First-principles data

We ran TASK on Na2Pt (Fm-3m) and found that its calculated band gap is 1.51 eV. When ZrRhSb (F-43m) is calculated with TPSSh, the calculated band gap is 1.56 eV. When TaNbW2 (Fm-3m) is calculated with HSEsol, the calculated band gap is 0.00 eV. We ran HSE06 on NiCoGe2Si2 (R3m) and found that its calculated band gap is 0.00 eV. When MgZnO2 (alloy, P63mc) is measured, the band gap is 4.5 eV (film). When MgZnO2 (P-6m2) (uniaxial strain ε = +0.8% along [1-100]) is calculated with HSE06, the calculated band gap is 2.94 eV. When LaCO3F (P-62m) is calculated with HSE06, the calculated band gap is 6.84 eV. We ran PBEsol+SOC on SrPtSb (P63/mmc) and found that its calculated band gap is 0.00 eV. We ran r2SCANh on AcScTeO6 (P312) (uniaxial ε_[0001] = +2%, ε_⊥ = 0) and found that its calculated band gap is 4.61 eV. When Hf2TiS6 (P-3m1) ((0001) biaxial strain, ε = +2%) is calculated with LDA (remark: doubtful: the gap is so narrow that the bands may be crossed or inverted), the calculated band gap is 0.14 eV. We ran HSE06 on GaAlIn2PAs3 (Pmm2) and found that its calculated band gap is 1.24 eV. In the lab, unstrained BeO (P63mc) shows a band gap of 10.4 eV. When wurtzite BeO (P63mc) (uniaxial strain ε = +2% along [11-20]) is calculated with r2SCAN, the calculated band gap is 8.35 eV. We ran LDA (VWN) on FeMn (Pm-3m) and found that its calculated band gap is 0.00 eV. As measured, unstrained HfZr2 (phase not stated) has a band gap of 0 eV (a metal, no gap). When HfZr2 (P6/mmm) ((0001) biaxial strain, ε = -0.5%) is calculated with PBEsol, the calculated band gap is 0.00 eV. We ran HSE06 on MgAgZn2 (P4/mmm) and found that its calculated band gap is 0.00 eV. When C2F6S (P21/m) (at p = 4 GPa) is calculated with DD-r2SCANH, the calculated band gap is 9.48 eV. When Sc3GaPb (Pm-3m) is calculated with AM05, the calculated band gap is 0.00 eV. We ran HISS on In4Al2AsSb5 (P3m1) and found that its calculated band gap is 0.58 eV. When Na2LiInBrCl5 (P1) is calculated with vdW-DF-cx, the calculated band gap is 3.52 eV. When SiTeS (Ima2) is calculated with DD-r2SCANH, the calculated band gap is 2.35 eV. In the lab, C (diamond, Fd-3m) shows a band gap of 5.47 eV (undoped). When rhombohedral graphite (C) (R-3m) (uniaxial strain ε = +1% along [11-20]) is calculated with rVV10, the calculated band gap is 0.00 eV. We ran r2SCAN on Ba2SrWO6 (R-3) and found that its calculated band gap is 3.42 eV. When tetragonal BaWO4 ((001) biaxial strain, ε = +2%) is calculated with DD-r2SCANH, the calculated band gap is 7.92 eV. We ran r2SCAN on Sr2Ga2Al2TeS7 (Cm) (uniaxial strain ε = -2.4% along [100]) and found that its calculated band gap is 3.12 eV. We ran evGW0@PBEsol on Mg2CdHgSSe3 (Amm2) and found that its calculated band gap is 1.90 eV. When WSe2 (P63/mmc) is measured, the band gap is 1.2 eV (n-type). We ran GFN1-xTB (tight binding) on 2H-WSe2 (P63/mmc) (shear strain of +1.5% between the [11-20] and [0001] directions) and found that its calculated band gap is 1.35 eV. We ran HSE06 on TiHfAu (P-3m1) (with the lattice vectors of TiNbAu) and found that its calculated band gap is 0.00 eV. As measured, unstrained SnS (orthorhombic (GeS-type, Pnma)) has a band gap of 1.16 eV (single crystal, 20 K, x-polarised optical absorption). When herzenbergite (SnS) (uniaxial strain ε = -2% along [001]) is calculated with HISS, the calculated band gap is 1.53 eV. We ran r2SCAN on Li2Zn (Cmcm) and found that its calculated band gap is 0.00 eV. We ran r2SCAN on Mg2HfGeSe6 (R3) and found that its calculated band gap is 0.23 eV. We ran r2SCAN+SOC on CaPdAlSi2 (I-4m2) (+3.6% biaxial strain in the (100) plane, other dimensions held) and found that its calculated band gap is 0.00 eV. When Cu2InGaSe4 (I-42m) is calculated with HSE06, the calculated band gap is 0.83 eV. We ran HSE06 on Nb4Rh4BiSb3 (P-43m) and found that its calculated band gap is 0.00 eV.